Calculations on CdSe in Fm-3m (-1.5% axial strain in the [001] direction) with PBEsol yield a near-Fermi-level density of states (DOS, window half-width ≈ 0.2 eV) of 0.295 states/eV per atom, an average Fermi velocity of 4.279 10⁵ m/s, a strain energy per atom of 1.698 meV atom⁻¹ and a σ_uniaxial (tensile > 0) of -1.668 GPa.
With mBEEF, we obtain for EuHg in Pm-3m (started as Pnma) a magnetic moment per atom of 3.58 μB per atom.
With GW (G0W0 from r²SCAN), we obtain for Sn3Ge3Se5Te in P4mm (under biaxial strain of +1.6% in the (001) plane, other dimensions fixed) a calculated energy band gap of 0.52 eV.
Calculations on Co2BO3F in R-3c with B3LYP (remark: not the ground state) yield a Voigt–Reuss–Hill shear modulus of 17.45 GPa, an isotropic Young's modulus in the Voigt–Reuss–Hill (VRH) scheme of 48.95 GPa, an elastic constant C11 of 164.4 GPa, an elastic constant C12 of 82.50 GPa, an elastic constant C13 of 61.15 GPa and an elastic constant C33 of 81.77 GPa.
With SevenNet-l3i5 (machine-learned potential), we obtain for PdCu5Sn2 in Pmm2 a cell volume per atom of 14.8 Å^3/atom.
With HSE06+D3, we obtain for C5N4 in R3c (biaxially strained by +3% in the (11-20) plane) a strong-absorption onset (α = 10 μm⁻¹) of 7.982 eV, a reflectivity R(λ = 589 nm) of 5.084 %, a 589 nm refractive index of 1.582, an extinction coefficient k at 589 nm of 0.000, a 193 nm refractive index of 1.847 and an extinction coefficient k at 193 nm of 0.000.
With PBEsol, we obtain for Nb2RuIrO8 in Imm2 a cell volume per atom of 11.1 Å^3/atom.
Calculations on NpB12 in Fm-3m with PBEsol (remark: without LO-TO splitting) yield a highest Γ-point phonon frequency of 1049 cm-1.
With PBEsol+DMFT, we obtain for Y3Ru2Al in P4/mmm a maximum dynamically screened moment of a d shell in the paramagnetic state of 0.025 Bohr magnetons, a largest instantaneous d-electron local moment of 1.452 Bohr magnetons and a m*/m_band of 1.060.
With HSE06, we obtain for NaAgCrO4 in I-4 a calculated energy band gap of 3.14 eV.
Calculations on Hf8GaN4 in I4/m with MACE-MPA-0 (machine-learned potential) yield an elastic constant C11 of 180.0 GPa, an elastic constant C12 of 183.7 GPa, an elastic constant C13 of 109.4 GPa, an elastic constant C33 of 312.1 GPa and an elastic constant C44 of 94.96 GPa.
With r²SCAN, we obtain for In4Al3N7 in R3m (with the lattice vectors of Sc4Al3N7) a m_h* (harmonic average over directions) of 0.678 m0.
With v2-sregTM, we obtain for CaCu2Se2 in P-3m1 (with the lattice vectors of CaCu2S2) a m_h* (harmonic average over directions) of 0.328 m0.
With r²SCAN, we obtain for YCd2 in Cmcm a near-Fermi-level density of states (DOS, window half-width ≈ 0.2 eV) of 0.518 states/eV per atom.
With PBEsol, we obtain for Ba4AlInSn2Bi2 in Pm a crystal density of 6.124 g cm⁻³, an avg. NN distance r_NN of 3.118 Å, a unit cell dimension a of 8.388 Å, a unit cell dimension b of 4.940 Å, a cell parameter along the c axis of 8.827 Å and a β (conventional cell) of 93.42 deg.
With LDA, we obtain for MnFe3P4 in Pmm2 (remark: without LO-TO splitting) a highest Γ-point phonon frequency of 414 cm-1.
With TM, we obtain for Bi3NbO7 in C2221 (+2.4% biaxial strain in the (010) plane, other dimensions held) a m_h* (harmonic average over directions) of 1.252 m0.
Calculations on Ti4CrAlN2 in P-6m2 with PBEsol yield a ΔH_f of -1.07 eV atom⁻¹.
With PBEsol, we obtain for ZnCu2Al3 in P4/mmm a near-Fermi-level density of states (DOS, window half-width ≈ 0.2 eV) of 0.280 states/eV per atom.
Calculations on greenockite (CdS) (initial structure: wurtzite) with PBEsol yield a cell volume per atom of 24.8 Å^3/atom. Experiment gives it a volume of 25.12 Å³/atom (diffraction).
With optB88-vdW, we obtain for MnPdP in P-62m (remark: not the ground state) a near-Fermi-level density of states (DOS, window half-width ≈ 0.2 eV) of 0.669 states/eV per atom, a spin polarisation in the vicinity of the Fermi level of -17.75 % and a largest local magnetic moment (spin contribution) of 3.509 Bohr magnetons.
Calculations on In2Ga3N2Sb3 in R3m with PET-MAD-S 1.6 (machine-learned potential) yield an elastic constant C11 of 51.71 GPa, an elastic constant C12 of 73.34 GPa, an elastic constant C13 of 46.63 GPa, an elastic constant C33 of 126.8 GPa and an elastic constant C44 of 22.67 GPa.
With PBEsol, we obtain for Sr4Ag3Sn in Pmm2 (under biaxial strain of +3% in the (001) plane, other dimensions fixed) a near-Fermi-level density of states (DOS, window half-width ≈ 0.2 eV) of 0.710 states/eV per atom and an average of the two in-plane principal stresses (tension taken as positive) of 1.911 GPa.
With Stillinger-Weber (force field), we obtain for Cd2HgSe3 in P3m1 an elastic constant C44 of 24.11 GPa, a Hill-averaged Poisson ratio of 0.284, a speed of sound (longitudinal, polycrystalline) of 3.664 km/s, a shear sound speed (polycrystalline) of 2.011 km/s and a Debye temperature (elastic) of 220.2 K.